DFT results

Within r2SCANh, LaSc3Nb4(PO4)8(SO4)4 in P1 is found to have a volume per atom of 14.6 A^3/atom.

Within DFT (r2SCAN), Cu₅Si (pentacopper silicide) in P-62m is found to have a volume per atom of 11.5 A^3/atom.

Within DFT (PBEsol), SrBi₂O₆ in P-31m is found to have a volume per atom of 16.0 A^3/atom. When it is measured, the volume is 15.77 Å³/atom (diffraction).

Cu₂GaAlO₄ in P-3m1 was studied in r2SCAN+rVV10, where its volume per atom equals 10.3 A^3/atom.

KAlTe₂ in I4/mcm was studied in DFT (r2SCAN), where its volume per atom equals 32.8 A^3/atom.

V6RuGa in Pm-3 was studied in DFT (r2SCAN), where its volume per atom equals 13.3 A^3/atom.

Within DFT (r2SCAN), NaLuO₂ in R-3m is found to have a volume per atom of 13.1 A^3/atom.

half-Heusler LuPtBi in F-43m was studied in DFT (r2SCAN), where its volume per atom equals 24.2 A^3/atom.

Within DFT (r2SCAN), WIr₂Zn in P4/mmm is found to have a volume per atom of 14.3 A^3/atom.

V6ReGa in Pm-3 was studied in DFT (r2SCAN), where its volume per atom equals 13.5 A^3/atom.

Within DFT (r2SCAN), CuV2O6 in P-1 is found to have a volume per atom of 12.3 A^3/atom.

Within r2SCAN+rVV10, CuHg₂AlTe₄ in I-42m is found to have a volume per atom of 30.6 A^3/atom.